At the r2SCAN level, trigonal Ta₂VWN₄ (P3m1) (-3.6% (0001) biaxial strain) shows an a-axis lattice constant of 2.759 angstrom, a c of 11.57 angstrom, a D_calc of 14.21 g/cm3, an average nearest-neighbour interatomic distance of 2.128 angstrom, a minimum first-shell coordination distance d_min of N of 2.043 angstrom and a longest N–X distance (X = first-shell neighbor) of 2.220 angstrom.
At the r2SCAN level, tetragonal Ta₂Ru₄CoNi (P4/mmm) (uniaxially strained by -2% along [001]) shows an a-axis lattice constant of 3.848 angstrom, a c of 7.382 angstrom, a D_calc of 13.43 g/cm3, an average nearest-neighbour interatomic distance of 2.666 angstrom, a minimum first-shell coordination distance d_min of Co of 2.665 angstrom and a longest Co–X distance (X = first-shell neighbor) of 2.721 angstrom.
At the r²SCAN+D3(BJ) level, PtV2S6 (C2/m) (+2% uniaxial strain along [010]) shows an a-axis lattice constant of 11.66 angstrom, a lattice parameter b of 3.129 angstrom, a c of 9.586 angstrom, a D_calc of 5.133 g/cm3, an average nearest-neighbour interatomic distance of 2.344 angstrom and a minimum first-shell coordination distance d_min of V of 2.368 angstrom.
According to r2SCAN, Ba3RhC3N3 (P63/m) (at 6 GPa) has an a-axis lattice constant of 8.984 angstrom, a c of 5.630 angstrom, a D_calc of 5.004 g/cm3, an average nearest-neighbour interatomic distance of 1.720 angstrom, a minimum first-shell coordination distance d_min of C of 1.227 angstrom and a longest C–X distance (X = first-shell neighbor) of 1.227 angstrom. In experiments on Ba3RhC3N3 (P63/m) at ambient pressure, a = 9.233, c = 5.816 Å (293 K, synchrotron powder diffraction).
According to r2SCAN, TiRh4Al5 (P4/mmm) (-1.5% biaxial strain in the (001) plane) has an a-axis lattice constant of 2.911 angstrom, a c of 16.11 angstrom, a D_calc of 7.231 g/cm3, an average nearest-neighbour interatomic distance of 2.585 angstrom, a minimum first-shell coordination distance d_min of Al of 2.550 angstrom and a longest Al–X distance (X = first-shell neighbor) of 3.053 angstrom.
At the r2SCAN level, InGa3N2As2 (R3m) shows an a-axis lattice constant of 3.653 angstrom, a c of 37.16 angstrom, a D_calc of 5.822 g/cm3, an average nearest-neighbour interatomic distance of 2.177 angstrom, a minimum first-shell coordination distance d_min of In of 2.142 angstrom and a longest In–X distance (X = first-shell neighbor) of 2.142 angstrom.
According to PBEsol, pyrite-type PdSe₂ has an a-axis lattice constant of 6.155 angstrom, a D_calc of 7.530 g/cm3, an average nearest-neighbour interatomic distance of 2.488 angstrom, a minimum first-shell coordination distance d_min of Pd of 2.573 angstrom and a longest Pd–X distance (X = first-shell neighbor) of 2.573 angstrom. In experiments on PdSe2 (distorted pyrite-type orthorhombic, Pbca), the density is 6.77 g/cm³.
According to PBEsol, trigonal Nb₂Co (P3̄m1) (-3% (0001) biaxial strain) has an a-axis lattice constant of 4.266 angstrom, a c of 5.567 angstrom, a D_calc of 9.263 g/cm3, an average nearest-neighbour interatomic distance of 2.627 angstrom, a minimum first-shell coordination distance d_min of Nb of 2.621 angstrom and a longest Nb–X distance (X = first-shell neighbor) of 3.151 angstrom.
According to PBEsol, PdMn (P4/mmm) (remark: doubtful: the run may have ended in a false, metastable or unconverged electronic or spin state) has an a-axis lattice constant of 2.773 angstrom and a c of 3.627 angstrom. In experiments on it, a = 2.877, c = 3.585 Å (diffraction).
At the r2SCAN level, monoclinic Ga₇P₂As₃Sb₂ (Cm) (P = 1 GPa) shows an a-axis lattice constant of 28.87 angstrom, a lattice parameter b of 4.040 angstrom, a c of 5.699 angstrom, a D_calc of 5.190 g/cm3, an average nearest-neighbour interatomic distance of 2.431 angstrom and a minimum first-shell coordination distance d_min of As of 2.441 angstrom.
At the r2SCAN level, triclinic Zn₂HgTe₃ (P1) (uniaxially strained by -1.2% along [001]) shows an a-axis lattice constant of 4.377 angstrom, a lattice parameter b of 7.745 angstrom, a c of 10.66 angstrom, a D_calc of 7.129 g/cm3, an average nearest-neighbour interatomic distance of 2.672 angstrom and a minimum first-shell coordination distance d_min of Hg of 2.747 angstrom.
At the HSE06+D3 level, monoclinic Cu₃Al₂InSe₆ (C2) shows an a-axis lattice constant of 12.59 angstrom, a lattice parameter b of 5.619 angstrom, a c of 7.976 angstrom, a D_calc of 5.175 g/cm3, an average nearest-neighbour interatomic distance of 2.459 angstrom and a β (conventional cell) of 108.6 degrees.